BaGa2Te2Se2 (space group Cccm) was studied in r²SCAN+rVV10, where its volume equals 32.1 Å³/atom.
Within r2SCAN meta-GGA, Zr4VMoC2N2 (space group Pmma) is found to have a calculated band gap of 0.00 eV.
Zn2Mo3O8 (space group P6_3mc) was studied in G0W0 with the Bethe-Salpeter equation (from r²SCAN), where its calculated optical gap by G0W0 and the Bethe-Salpeter equation equals 2.04 eV, its energy of the lowest direct exciton by G0W0 and the Bethe-Salpeter equation equals 2.05 eV and its calculated binding energy of the exciton that the optical gap counts equals 0.89 eV. Experimentally, Zn2Mo3O8 (P63mc) has a band gap of 1.55 eV (single crystal, photoelectrochemical photocurrent spectrum).
Within HSE06 hybrid DFT, ordered In0.2Al0.8N (space group Cmc2_1) is found to have a volume of 11.2 Å³/atom.
SrCaSi (space group Pnma) was studied in r2SCAN meta-GGA, where its volume equals 30.2 Å³/atom. When it is measured, the volume is 30.63 Å³/atom (diffraction).
Within GGA-PBEsol, Sr2Th3Hf5N10 (space group C2/m) is found to have a net magnetic moment of 0.00 μB/atom.
Within r²SCAN+D4, TaTeSe (space group C2/m) is found to have a bulk modulus of 39 GPa.
LiAgF4 (space group Cmc21) was studied in r²SCAN+rVV10, where its formation energy equals -1.88 eV/atom.